Compound	Space group	Case	measured	Method	Remark	Result
MgKSb	P4/nmm	biaxially strained by -4.5% in the (001) plane	-	LDA	doubtful	hole mass (harmonic mean over directions) 0.449 m_e; energy relative to the unstrained cell 24.73 meV/atom
hafnium titanate	P-4m2	-	-	LDA	-	calculated smallest direct gap 2.330 eV
kesterite-type copper zinc tin selenide	-	biaxially strained by +1% in the (100) plane	-	SevenNet-0 (machine-learned potential)	-	energy relative to the unstrained cell 0.679 meV/atom; mean in-plane stress, positive in tension 0.453 GPa
Y2AlP3	P-6m2	-	-	RPBE	-	density of states within about 0.2 eV of the Fermi level 0.194 states/eV per atom
ZnMgO2	P-4m2	-	-	LDA	-	volume 11.6 Å³ per atom
defect chalcopyrite zinc selenogallate	I-4	-	band gap = 2.47 eV (powder, 295 K, diffuse reflectance)	GGA-PBE	-	calculated smallest direct gap 1.575 eV
Ba3S2Se	P-6m2	-	-	LDA	-	hole mass (harmonic mean over directions) 1.729 m_e
arsenolamprite (arsenic)	-	at 1 GPa	As (Cmce) at ambient pressure: volume = 22.43 Å³/atom (diffraction)	PBE+D3(BJ)	-	volume 21.1 Å³ per atom
WNb3O8	P2/m	-	-	r²SCAN	-	lattice constant a 4.956 Å; lattice constant b 2.831 Å; lattice constant c 9.926 Å; density 7.042 g/cm³; mean distance to the nearest neighbour 1.994 Å; β of the conventional cell 90.24 °
AlFeLa2O6	P4/mmm	-	-	GGA-PBE	doubtful	net moment 0.16 μB per atom
NbO2	Pa-3	-	NbO2 (tetragonal, I41/a): bulk modulus = 234.19 GPa (296 K, isothermal, Hill average from single-crystal constants, ultrasonic pulse)	MACE-MPA-0 (machine-learned potential)	-	bulk modulus 250 GPa
magnesium germanium nitride	R3m	at 12 GPa	-	PET-OMat-S (machine-learned potential)	-	volume 11.4 Å³ per atom
YAlN2	P-6m2	-	-	r²SCAN	doubtful	hole mass (harmonic mean over directions) 0.298 m_e
AlGaIn2O6	Cm	-	-	SevenNet-0 (machine-learned potential)	-	volume 12.1 Å³ per atom
Sc3GaO6	R3	-	-	PBE0	-	calculated band gap 6.88 eV
CuSrSb	P6_3/mmc	uniaxial ε_[0001] = +2%, ε⊥ = 0	-	r²SCAN	-	mean distance to the nearest neighbour 2.889 Å; shortest distance from Sb to its first shell of neighbours 2.606 Å; longest distance from Sb to its first shell of neighbours 2.606 Å